[optB86b-vdW] Zr4CN [Cmmm, orthorhombic]: density of states within about 0.2 eV of the Fermi level = 0.632 states/eV per atom
[PBE] LaLuO3 (lanthanum lutetium oxide) [P3m1, trigonal], (11-20) surface plane, 7.5 Å slab: ionization energy = 4.17 eV
[r²SCAN+D3(BJ)-ATM] Nb2MoN3 [Cmcm], (100) surface, 8.8 Å film (remark: doubtful: it includes the strain energy of another functional's geometry): surface energy = 2.92 J/m2
[r²SCAN] ZrAl3 (zirconium trialuminide) [C2/m, monoclinic], Ga_Al (site 3 of 3), substitution level 1/24: substitution energy = -0.05 eV
[PBE] rock-salt titanium nitride [Fm-3m, cubic], C_i[0], 32-atom cell, N-rich growth conditions: defect formation energy = 5.55 eV
[PBEsol] ordered Ta0.125Nb0.875N [Pmm2, orthorhombic], substitutional vanadium impurity at the Nb site (site 5 of 7), V doping level: 7.14%: density of states within about 0.4 eV of the Fermi level = 0.220 states/eV per atom
[optB86b-vdW] CsAgF3 perovskite [I4/mcm, tetragonal], O_F (5-fold site), O doping level: 16.7%: density of states within about 0.4 eV of the Fermi level = 0.470 states/eV per atom
[PBE0@PBE] InGa4AlN6 (010) [Cm, monoclinic], 9.8 Å slab: electron affinity = 3.61 eV
[HSEsol] Cs2O [Pnnm], (001) surface, 4.2 Å film: electron affinity = 0.92 eV; vs measured: Cs2O (R-3m): electron affinity 0.6 eV (approximate)
[PET-MAD-S 1.6 (machine-learned potential)] Sc2VN3 [P-3m1, trigonal]: bulk modulus = 244 GPa
[PBEsol] MgZnCd4O6 [Cm, monoclinic] (remark: doubtful: the gap is so narrow that the bands may be inverted): mean electron mass = 0.08 m_e
[r²SCAN+D3(BJ)] rock-salt potassium chloride (001), 18.7 Å slab: electron affinity = 0.73 eV; vs measured: KCl (Fm-3m): electron affinity 0.38 eV (single crystal, additively coloured crystal with K colloids, 300-450 C, assuming metal work function 2.2 eV, electronic conductivity temperature dependence)
[r²SCAN] chalcopyrite magnesium silicon arsenide: calculated band gap = 1.47 eV; vs measured: band gap 1.83 eV
[vdW-DF-cx] orthorhombic GeS [Pnma], sheet, 2 layers: ionization energy = 4.99 eV; vs measured: GeS (orthorhombic (GeS-type, Pnma)): ionisation energy 5.7 eV (photoemission)
[PBE] BeGeAs2 [R3m, rhombohedral]: lattice constant a = 3.868 Å, lattice constant c = 18.90 Å, density = 4.707 g/cm³, mean distance to the nearest neighbour = 2.326 Å, shortest distance between two atoms = 2.274 Å
[PBE] ordered Zr0.5Ti0.5O2 (001) [I41/a, tetragonal], 10.4 Å slab (remark: doubtful: it includes the strain energy of another functional's geometry): surface energy = 0.75 J/m2
[MACE-MPA-0 (machine-learned potential)] GeSi2O6 [C2, monoclinic], Ge_Si[0], 36-atom supercell, referenced to the pure elements: defect formation energy = 3.59 eV
[PBEsol] Cs2PtIBr3 [Amm2, orthorhombic], S_I, substitution level 1/4: lattice constant a = 4.903 Å, lattice constant b = 11.16 Å, lattice constant c = 10.71 Å, mean distance from the doped site to its nearest neighbour = 2.210 Å, change in volume per atom = -0.846 %
[LDA] Hf3Zr2N5 [Immm], (010) surface, 6.8 Å film: work function = 2.36 eV
[PBEsol] MoSi2-type Ti2Zn [I4/mmm, tetragonal], Va_Zn[0], 27-atom cell, Zn-rich growth conditions (remark: doubtful: it includes the strain energy of another functional's geometry): defect formation energy = 1.86 eV
[PBEsol] face-centered cubic copper (110), 9.0 Å slab: work function = 4.46 eV; vs measured: work function 4.7 eV (fcc, (110) face)
[PBEsol] chalcopyrite BeSnP2 (110), 3.8 Å slab: surface energy = 0.83 J/m2
[PBE] ordered Ge0.125Si0.875 (010) [Cmm2, orthorhombic], H-capped slab of thickness 14.2 Å: ionization energy = 4.44 eV
[LDA] Zn4SnSiO8 [I-4, tetragonal], O_i[0], 28-atom supercell, referenced to the pure elements (remark: doubtful: it includes the strain energy of another functional's geometry): defect formation energy = 1.18 eV